Calculated properties

In experiments on AgAlO2 (Pna21), the volume is 12.73 Å³/atom (diffraction). We ran r2SCAN on β-silver aluminate and found that its volume is 12.7 Å³/atom. We ran optB86b-vdW on Ac1 Cl2 F1 in P21/m and found that its volume is 24.2 Å³/atom. In the lab, Ho1 Mo6 S8 (R-3) shows a volume of 17.87 Å³/atom (diffraction). When Ho1 Mo6 S8 in R-3 is calculated with r2SCAN, the volume is 18.1 Å³/atom. When Co1 O5 V2 in C2/c is calculated with r2SCAN+U, the volume is 12.1 Å³/atom. We ran r2SCAN on Zr2Co3Bi2 in P-4m2 and found that its volume is 17.9 Å³/atom. When Cl2 Cs2 I4 Pt1 in I4/mmm is calculated with r2SCAN+rVV10, the volume is 37.4 Å³/atom. We ran r2SCAN on Ag2BaSe2 in I4/mmm and found that its volume is 25.1 Å³/atom. When Mg2Ir in I4/mmm is calculated with PBE, the volume is 16.9 Å³/atom. We ran PBE on B4 Na1 Nb1 in P6/mmm and found that its volume is 10.4 Å³/atom. We ran r2SCAN+rVV10 on Bi1 Cu1 K2 in Cmcm and found that its volume is 33.1 Å³/atom. Experiment gives P1 S1 U1 (P4/nmm) a volume of 19.34 Å³/atom (diffraction). When P1 S1 U1 in P4/nmm is calculated with r2SCAN, the volume is 20.0 Å³/atom. Experimentally, Eu1 K1 S4 Si1 (P21) has a volume of 24.64 Å³/atom (170 K, diffraction). When Eu1 K1 S4 Si1 in P21 is calculated with PBE, the volume is 26.6 Å³/atom.